DFT results

formula	space group	functional	incompressibility [GPa]	experimental value
Sc2Zr4O8Se2S	P3m1	r2SCAN+rVV10	86	-
hexagonal TiMnSn4	P6222	r2SCAN	67	-
orthorhombic niobium arsenide	Pnma	r2SCAN	145	NbAs (tetragonal, I41md): bulk modulus 180 GPa (high-pressure XRD)
Cu7O3(AsO4)F5	Fdd2	r2SCAN	122	-
rhombohedral Cu3Cd2Zn	R-3m	r2SCAN+rVV10	118	-
Mn2FeRu	I4/mmm	r2SCAN	129	-
tetragonal Mn2Ir2Al	I4/mmm	r2SCAN	171	-
hexagonal TaFeB	P-62m	r2SCAN	264	-
tetragonal Mn2TlAs2	I4/mmm	r2SCAN	34	-
hexagonal magnesium telluride	P63/mmc	r2SCAN+rVV10	41	-
monoclinic Ti5Mn4	C2/m	r2SCAN	102	-
Sc3BeC2H2F	P63mc	r2SCAN	119	-
hauerite (MnS2)	Pa-3	r2SCAN+rVV10	68	bulk modulus 65.9 GPa (pyrite, powder, 300 K, synchrotron XRD in diamond anvil cell)
cubic antiperovskite Mn3InN	-	r2SCAN	102	-
La2W2O7	I41/a	r2SCAN+U	188	-
tetragonal Ti5Fe3Rh5Sn5	I-4m2	LDA	181	-